double perovskite Bi₂NiMnO₆(001) surface in P2₁/c, no. 14, BiO termination above O, from the bulk band edges; r2SCAN+U; VBM depth below vacuum: 5.05 eV
AgSbO(SeO₃)₂(100) surface in Cmcm, no. 63, Se termination above O, from the bulk band edges; r2SCAN+rVV10; VBM depth below vacuum: 5.13 eV
AgInS2 in Pna21, (100) surface, ending in AgInS2 over AgInS2 and AgInS2, from the bulk band edges; hybrid DFT (HSE06); VBM depth below vacuum: 6.62 eV
Na₄Ga₃Ge₃O₁₂Br sodalite(211) surface, O (out of NaGaGeO₂) termination above half a plane of Na, half a plane of O and GaGe, from the bulk band edges; hybrid DFT (HSE06); VBM depth below vacuum: 8.42 eV
Li4GeO4 in Cmcm, (111) surface, ending in Li over O and 2 Li, from the bulk band edges; hybrid DFT (HSE06); VBM depth below vacuum: 5.96 eV
BiCu2O4 in I41/a, (110) surface, ending in O over Bi, from the bulk band edges; DFT (r2SCAN); VBM depth below vacuum: 5.53 eV
SrMgAsF in P4/nmm, (100) surface, ending in SrMgAsF over SrMgAsF, from the bulk band edges; DFT (r2SCAN); VBM depth below vacuum: 4.08 eV
MoSbOF₉(001) surface in P2₁/c, no. 14, half a plane of F termination above half a plane of F and O, from the bulk band edges; r2SCAN+rVV10; VBM depth below vacuum: 10.58 eV
ScSbTe₃(102) surface in Pnma, no. 62, Te termination above SbTe (out of SbTe₃), Te, Sb, Te, Sc, Sc, Te, Sb, 3 Te (out of SbTe₃) and Sc, from the bulk band edges; hybrid DFT (HSE06); VBM depth below vacuum: 4.86 eV
LaCrSe₃ (lanthanum chromium selenide) in Pnma, no. 62, (101) surface, Se termination above La, from the bulk band edges; DFT (r2SCAN); VBM depth below vacuum: 5.07 eV
NaMo₆Cl₁₃ (sodium molybdenum chloride) in P1̄, no. 2, (100) surface, Na termination above Cl, from the bulk band edges; hybrid DFT (HSE06); VBM depth below vacuum: 7.03 eV
ZrP₂S₈(101) surface in P4̄n2, no. 118, half a plane of S termination above S, from the bulk band edges; hybrid DFT (HSE06); VBM depth below vacuum: 6.48 eV
BaAg₂TiS₄ (barium silver titanium sulfide) in I222, no. 23, (001) surface, Ag termination above 2 S, from the bulk band edges; hybrid DFT (HSE06); VBM depth below vacuum: 5.20 eV
C₈H₄N₄O₂Pb(111) surface in C222₁, no. 20, H termination above N, from the bulk band edges; hybrid DFT (HSE06); VBM depth below vacuum: 7.23 eV
C6H2Cl4InN2S4 in Cmcm, (110) surface, ending in Cl (out of N2H2Cl) over 2 Cl (out of S2Cl2), In, 2 S (out of S2Cl2), N2H2 (out of N2H2Cl) and C4Cl, from the bulk band edges; r2SCAN+rVV10; VBM depth below vacuum: 6.77 eV
AuRuF₆ (gold ruthenium fluoride) in R3̄, no. 148, (112̄0) surface, F termination above F, from the bulk band edges; DFT (r2SCAN); VBM depth below vacuum: 7.26 eV
dolomite-type CaCo(CO₃)₂(011̄2) surface, half a plane of O termination above C, O, half a plane of O and CaCo, from the bulk band edges; r2SCAN+U; VBM depth below vacuum: 7.04 eV
CsSnI₃ (cesium tin iodide) in P4/mbm, no. 127, (100) surface, I termination above CsSnI, from the bulk band edges; hybrid DFT (HSE06); VBM depth below vacuum: 4.64 eV [experimental value: CsSnI3 (Pnma): ionisation energy 5.63 eV (powder, He I UPS after Ar sputtering)]
ilmenite-type ZnGeO3 in R-3, (10-11) surface, ending in O over Ge, from the bulk band edges; DFT (r2SCAN); VBM depth below vacuum: 8.28 eV
Ag₃InAl₂Se₆ (silver indium aluminum selenide) in I4̄, no. 82, (103) surface, 3 Ag termination above 2 Se, from the bulk band edges; hybrid DFT (HSE06); VBM depth below vacuum: 6.06 eV
Cs2DyCl5 in Pnma, (100) surface, ending in 2 Cl over Cs, Cl, Dy and Cs, from the bulk band edges; hybrid DFT (HSE06) (remark: 4f levels left out); VBM depth below vacuum: 7.89 eV
CdZnTe2 in R3m, (01-18) surface, ending in Te over CdZnTe, from the bulk band edges; r2SCAN+rVV10; VBM depth below vacuum: 5.42 eV
CaVO₃ (calcium vanadium oxide) in P1̄, no. 2, (001) surface, Ca termination above 3 O, from the bulk band edges; r2SCAN+U; VBM depth below vacuum: 2.97 eV
Ca₃In₂P₄ (calcium indium phosphide) in Pnnm, no. 58, (100) surface, half a plane of Ca termination above In, from the bulk band edges; DFT (r2SCAN); VBM depth below vacuum: 3.61 eV
In2GeSe4 in C2/m, (110) surface, ending in half a plane of Ge over Se, from the bulk band edges; r2SCAN+rVV10; VBM depth below vacuum: 5.01 eV
TiGeO₄(110) surface in Cmmm, no. 65, O termination above Ti, from the bulk band edges; DFT (r2SCAN); VBM depth below vacuum: 8.01 eV
Ag2MgSiS4 in I-4, (110) surface, ending in half a plane of AgMg over S, from the bulk band edges; DFT (r2SCAN); VBM depth below vacuum: 6.40 eV
K₃Ta₃O₆(BO₃)₂(101̄0) surface in P6̄2m, no. 189, half a plane of O termination above K, from the bulk band edges; hybrid DFT (HSE06); VBM depth below vacuum: 8.04 eV
weberite-type Gd₃NbO₇(001) surface in Cmcm, no. 63, Gd₂O₃ termination above 2 O, from the bulk band edges; DFT (r2SCAN); VBM depth below vacuum: 4.47 eV
ordered Ba₀.₈₇₅Sr₀.₁₂₅TiO₃(100) surface in I4mm, no. 107, Ba₇SrO₈ termination above Ti₈O₁₆, from the bulk band edges; hybrid DFT (HSE06); VBM depth below vacuum: 3.70 eV
apatite-type Ba₂La₃Si₃O₁₂F(112̄1) surface, F (out of LaOF) termination above half a plane of Ba₂La₄, O, O, 2 O, O, LaO (out of LaOF) and SiO₂, from the bulk band edges; DFT (r2SCAN); VBM depth below vacuum: 5.32 eV
Co₂(TeO₃)F₂(001) surface in Pnma, no. 62, Te termination above 2 O (out of O₂F₂), 2 F (out of O₂F₂), O and 2 Co, from the bulk band edges; hybrid DFT (HSE06); VBM depth below vacuum: 6.62 eV